Formula; Symmetry; System; Method; Volume [Å3/atom]; expt.
monoclinic ScLuSi₂O₇; C2; -; PBE; 12; -
Rb2BaMgP2O8; P-3m1; -; PBEsol; 14; -
hexagonal hafnium copper germanide Hf₃Cu₄Ge₂; P-62m; -; PBE; 16; -
trigonal PbSi₃C₄; P3m1; ε_[11-20] = +0.75%, uniaxial; MACE-MPA-0 (machine-learned potential); 12; -
tetragonal barium strontium hafnium oxide Ba₂SrHf₃O₉; P4/mmm; -; PW91; 15; -
Hf2Ta5N7; C2/m; -; PET-OMAD-S (machine-learned potential); 11; -
Pb2ZrSnO6; P4/mmm; -; PBE; 14; -
beta-GaN; -; at a pressure of 2 GPa; r2SCAN; 12; GaN (P63mc) at ambient pressure: volume = 11.52 Å³/atom (diffraction)
orthorhombic tantalum molybdenum sulfide TaMo₃S₈; Imm2; +4.5% biaxial strain parallel to (010); LDA; 18; -
cubic iron oxide FeO₂; Fd-3m; -; PBE; 11; FeO2 (P1): volume = 14.21 Å³/atom (diffraction)
Ru4Ge3Sn; R3; +0.8% biaxial strain in the (0001) plane; PBEsol; 15; -
CuCl2; Fm-3m; -; PBE+D3(BJ); 19; CuCl2 (C2/m): volume = 21.92 Å³/atom (diffraction)